At the GGA-PBE level, PtNiSe2 [P-3m1] shows a D_calc of 9.877 g/cm³, a mean nearest-neighbour (NN) spacing of 2.578 angstrom, a unit cell dimension a of 3.859 angstrom, a cell parameter along the c axis of 5.368 angstrom and an average of the 8 shortest interatomic distances from the Ni site of 2.587 angstrom.
According to PBE+D3(BJ), PdS2 [P-3m1] has a D_calc of 5.704 g/cm³, a mean nearest-neighbour (NN) spacing of 2.401 angstrom, a unit cell dimension a of 3.574 angstrom, a cell parameter along the c axis of 4.488 angstrom and a min. NN distance for Pd of 2.401 angstrom. When PdS2 (orthorhombic, Pbca) is measured, the density is 4.71 g/cm³.
According to GGA-PBEsol, V3Ta2CN4 [I4/mmm] has a D_calc of 10.24 g/cm³, a mean nearest-neighbour (NN) spacing of 2.044 angstrom, a unit cell dimension a of 2.981 angstrom, a cell parameter along the c axis of 21.27 angstrom and an average of the 6 shortest interatomic distances from the V site of 2.093 angstrom.
At the GGA-PBE level, yttrium niobate [P2_1/c] shows a D_calc of 5.129 g/cm³, a mean nearest-neighbour (NN) spacing of 2.016 angstrom, a unit cell dimension a of 5.865 angstrom, a unit-cell parameter b of 4.991 angstrom, a cell parameter along the c axis of 5.816 angstrom and a lattice angle β of the conventional cell of 110.8 deg. Measurements on YNbO4 (β-fergusonite, C2/c) find a density of 5.57 g/cm³ (calculated from cell).
At the r2SCAN+D3(BJ) level, GeAl2Te4 [R-3m] shows a D_calc of 5.468 g/cm³, a mean nearest-neighbour (NN) spacing of 2.728 angstrom, a unit cell dimension a of 3.917 angstrom, a cell parameter along the c axis of 43.67 angstrom and an average of the 3 shortest interatomic distances from the Al site of 2.664 angstrom.
At the PBE+D3(BJ) level, Bi3Zn6BrCl2 [P31m] shows a D_calc of 5.548 g/cm³, a mean nearest-neighbour (NN) spacing of 2.653 angstrom, a unit cell dimension a of 7.856 angstrom, a cell parameter along the c axis of 6.552 angstrom and an average of the 4 shortest interatomic distances from the Bi site of 2.644 angstrom.
At the GGA-PBEsol level, Al2GaP2Sb [Imm2] shows a D_calc of 3.706 g/cm³, a mean nearest-neighbour (NN) spacing of 2.430 angstrom, a unit cell dimension a of 4.025 angstrom, a unit-cell parameter b of 4.029 angstrom, a cell parameter along the c axis of 16.99 angstrom and an average of the 4 shortest interatomic distances from the Sb site of 2.594 angstrom.
According to GGA-PBEsol, cubic ZnIn2S4 [Fd-3m] has a D_calc of 4.751 g/cm³, a mean nearest-neighbour (NN) spacing of 2.431 angstrom, a unit cell dimension a of 10.58 angstrom and an average of the 4 shortest interatomic distances from the Zn site of 2.362 angstrom. As measured, it has a density of 4.74 g/cm³ (spinel, prepared at 40 kbar and 670 K, quenched) and a = 10.622 Å.